Calculations on Al5PSb4 [Imm2] with WC yield a volume of 27.5 Å³ per atom. With WC, we obtain for Zr4Ir4FeCoNi2Al4 [I-42m] a volume of 14.9 Å³ per atom. Calculations on TiPtSeSTe2 [P1] with r²SCAN+rVV10 yield a volume of 23.6 Å³ per atom. Calculations on CdHg2Zn2Se5 [R3m] with DFT-PBEsol yield a volume of 26.0 Å³ per atom. Calculations on BaHCl (barium hydride chloride) [P4/nmm] with vdW-DF2 yield a volume of 24.6 Å³ per atom. When it is measured, the volume is 23.32 Å³/atom (diffraction). Calculations on MgO (magnesium monoxide) [Fm-3m] with MACE-MPA-0 (machine-learned potential) yield a volume of 9.6 Å³ per atom. As measured, it has a volume of 9.34 Å³/atom (diffraction). Calculations on ScNiGa2 [Cmcm] with HISS yield a volume of 15.2 Å³ per atom. Measurements on ScNiGa2 (Cmcm) find a volume of 15.59 Å³/atom (diffraction). With PET-OMat-S (machine-learned potential), we obtain for Pd5Ag [Cmmm] a volume of 15.7 Å³ per atom.